First-principles data

DFT-r2SCAN run on hexagonal-diamond Ge (P63/mmc) (remark: doubtful: so small a gap may close between the k-points) finished: computed energy band gap = 0.10 eV
DFT-PBEsol run on Co2FeAl (Cmcm) finished: total magnetic moment per atom = 1.24 μ_B/atom [expt.: Co2FeAl (Heusler, Fm-3m): saturation moment per atom = 1.3 μB]
DFT-PBEsol run on HfTaSi2 (P4/mmm) finished: lowest q = 0 optical phonon frequency ν_opt (minus sign if imaginary) = 61.58 1/cm
PET-OMat-S (machine-learned potential) run on W2HfSi6 (C2/m) finished: volume per atom = 14.5 Å^3/atom
WC run on FeTe, sheet, on the lattice of FeSe finished: maximum site-projected spin moment = 1.890 μB
DFT-PBE run on CoCuIn3 (P3m1), biaxial ε∥ = +1%, (11-20) plane finished: density of states N(E) averaged over approximately EF ± 0.2 eV = 0.419 states/eV per atom, strain energy = 1.544 meV per atom, half-trace of the in-plane stress tensor (compression negative) = 1.413 GPa
DFT (LDA) run on Ga2Al5 (C2/m) finished: E_f = 0.01 eV per atom
DFT-r2SCAN run on Pb3Sn2Se2Te3 (I4mm), at 6 GPa finished: volume per atom = 28.6 Å^3/atom
BLYP run on TiGeSi (C2/c), biaxial ε∥ = +0.8%, (001) plane finished: computed energy band gap = 0.00 eV
DFT-PBE run on SnGe2Te3 (Cm), biaxial ε∥ = -2%, (100) plane finished: unit-cell parameter a = 19.15 Å, lattice constant b = 4.231 Å, c lattice constant = 4.422 Å, density = 6.118 g/cm³, average nearest-neighbor distance ⟨dNN⟩ = 2.877 Å, shortest Te nearest-neighbour distance = 2.825 Å
DFT (LDA) run on rock-salt CaSe (Fm-3m), +1.2% uniaxial strain along [111] finished: computed smallest direct gap = 2.762 eV [expt.: unstrained CaSe (Fm-3m): smallest direct gap = 4.9 eV (at an unstated temperature)]
SevenNet-l3i5 (machine-learned potential) run on rock-salt InAs (Fm-3m), +1.6% biaxial strain in the (111) plane finished: strain energy = 2.544 meV per atom, half-trace of the in-plane stress tensor (compression negative) = 1.043 GPa